Calculated properties

DFT (r2SCAN) run on tetragonal Hf4CN(100) surface [I4_1md, no. 109], 3.8 Å thick finished: DOS within ~0.2 eV of EF = 0.904 states/eV per atom
vdW-DF2 run on epsilon-InSe, Sr atom occupying an In lattice site (site 2 of 2), sublattice concentration 1/16 (remark: doubtful: the moment doesn't fit the electron count, so bands are partly filled on this k-mesh) finished: total magnetic moment per cell = 0.804 μB, largest atomic spin magnetic moment = 0.116 μB
DFT-PBEsol run on orthorhombic AgAlS2(010) surface [Pna2_1, no. 33], 11.8 Å thick finished: E_surf = 0.49 J m-2
DFT-PBEsol run on rhombohedral Bi2C3N6 [R-3c, no. 167] finished: V/N = 17.8 Å³/atom
PET-OMAD-S+D3(BJ) (machine-learned potential) run on trigonal ordered Cd0.75Hg0.25Te(11-20) surface [P3m1, no. 156], 6.9 Å thick finished: E_surf = 0.43 J m-2
hybrid DFT (HSE06) run on tetragonal VWIr2 [P4/mmm, no. 123], neutral antisite Ir on the vanadium sublattice, relative to the pure elements, supercell of 32 atoms (remark: doubtful: it includes the strain energy of another functional's geometry) finished: formation energy E_f = 0.11 eV
PET-OMat-S (machine-learned potential) run on filled beta-manganese Mo3Co2N, neutral Mo vacancy, relative to the pure elements, supercell of 24 atoms finished: formation energy E_f = 2.02 eV
TPSS run on trigonal AlB2As3 [P3m1, no. 156], neutral antisite As on the Al sublattice, relative to the pure elements, supercell of 54 atoms (remark: doubtful: it includes the strain energy of another functional's geometry) finished: formation energy E_f = 1.97 eV
DFT-PBEsol run on orthorhombic Ta3TiCo12 [Immm, no. 71] finished: ρ_calc = 11.56 g/cm3, mean nearest-neighbour (NN) spacing = 2.520 Å, cell length a = 5.071 Å, lattice constant b = 7.253 Å, c = 10.14 Å, mean interatomic distance between titanium and its 12 nearest neighbouring atoms = 2.530 Å
DFT-PBEsol run on MgGeO3 ilmenite, Pt atom occupying a Mg lattice site, sublattice concentration 1/8 finished: substitutional energy = 7.89 eV
DFT-PBEsol run on Hf3Cu2Al7 [R-3m] finished: lowest zone-center optical phonon frequency (negative if imaginary) = 79.63 1/cm
DFT (LDA) run on LiO [P-6m2], (11-20) surface, 9.3 Å film finished: theoretical direct band gap = 2.328 eV; vs lab value: bulk LiO (P63/mmc): optical gap = 3.0 eV (powder, 295 K, UV/Vis diffuse reflectance)
DFT (r2SCAN) run on orthorhombic NbWMo4(100) surface [Cmm2, no. 35], 7.9 Å thick finished: mean nearest-neighbour (NN) spacing = 2.539 Å, film thickness (nucleus to nucleus) = 6.347 Å, min. internuclear distance = 2.418 Å
DFT-PBEsol run on orthorhombic Ba2GaAsP(100) surface [Pmmn, no. 59], 6.4 Å thick finished: DOS within ~0.2 eV of EF = 0.369 states/eV per atom
DFT-PBEsol run on trigonal K3HfNb2O9 [P-3m1, no. 164], neutral K vacancy (site 1 of 2), relative to the pure elements, supercell of 30 atoms finished: formation energy E_f = 4.74 eV
HSEsol run on trigonal Nb2W3Mo4 [P-3m1, no. 164] finished: DOS within ~0.2 eV of EF = 0.319 states/eV per atom
r2SCAN+D3(BJ) run on monoclinic GaBNP [C2/m, no. 12], freestanding sheet, 2-layer finished: cleaving energy = 0.49 J m-2
hybrid DFT (HSE06) run on orthorhombic GeO2(100) surface [Pna2_1, no. 33], 5.2 Å thick finished: E_surf = 0.63 J m-2
DFT (LDA) run on Nb3V [Fm-3m], (110) surface, 9.1 Å film finished: work function φ = 4.77 eV
DFT (LDA) run on hexagonal Ta2IrAl3 [P6_3/mmc, no. 194], neutral Ir vacancy, relative to the pure elements, supercell of 36 atoms (remark: doubtful: it includes the strain energy of another functional's geometry) finished: formation energy E_f = 3.48 eV
HSE06+D3 run on CeH2P2O6 [P-3m1], sheet, 2 layers finished: electron affinity = 4.37 eV
r2SCAN+SOC run on ZrTiAu6 [C2/m], Na substituting for Zr, 1 in 4 (remark: doubtful: it includes the strain energy of another functional's geometry) finished: substitutional energy = 1.35 eV
DFT (r2SCAN) run on Nb8Fe [Fmmm], (010) surface, 9.7 Å film finished: mean nearest-neighbour (NN) spacing = 2.600 Å, film thickness (nucleus to nucleus) = 8.223 Å, min. internuclear distance = 2.375 Å
hybrid DFT (HSE06) run on D022 TaAl3 [I4/mmm], Nb substituting for Ta, 1 in 9 finished: DOS within ~0.4 eV of EF = 0.119 states/eV per atom
PBEsol+DMFT run on orthorhombic AgMnSnSe4 [Imma, no. 74], neutral Se vacancy (next to 1 Ag, 1 Mn and 2 Sn), 28 atoms/cell finished: largest local d moment surviving at long times in the paramagnet = 4.004 μB, largest instantaneous d-electron local moment = 4.109 μB
r2SCAN+rVV10 run on rhombohedral Hf2PSe [R3m, no. 160] (remark: doubtful: it includes the strain energy of another functional's geometry) finished: ΔHf = -1.31 eV atom⁻¹
DFT (r2SCAN) run on orthorhombic MoVSe4 [Pmma, no. 51], Bi atom occupying a Se lattice site (next to 1 Mo and 2 V), sublattice concentration 1/16 (remark: doubtful: it includes the strain energy of another functional's geometry) finished: substitutional energy = 1.80 eV
hybrid DFT (HSE06) run on tetragonal ordered BaIn0.5Ga3.5 [P-4m2, no. 115], neutral Ba vacancy, relative to the pure elements, supercell of 30 atoms (remark: doubtful: it includes the strain energy of another functional's geometry) finished: formation energy E_f = 3.16 eV
vdW-DF2 run on Ag3Cu3Sn2 [P4mm], Cd substituting for Sn (next to 4 Ag and 8 Cu), 1 in 8 (remark: doubtful: it includes the strain energy of another functional's geometry) finished: substitutional energy = -0.37 eV
hybrid DFT (HSE06) run on monoclinic MgZrNb2O8 [C2, no. 5], neutral antisite Mg on the Nb sublattice (site 1 of 2), 24 atoms/cell finished: theoretical largest Eg near the Fermi energy = 2.236 eV, theoretical gap between the highest occupied and lowest unoccupied levels = 0.088 eV, total magnetic moment per cell = 3 μB, largest atomic spin magnetic moment = 0.742 μB
MVS run on MgPrPtIn3 [Pmma] finished: net magnetic moment μ = 0.40 Bohr magnetons per atom
hybrid DFT (HSE06) run on orthorhombic GaTaO4(010) surface [Pbcn, no. 60], 11.6 Å thick finished: electron affinity = 3.27 eV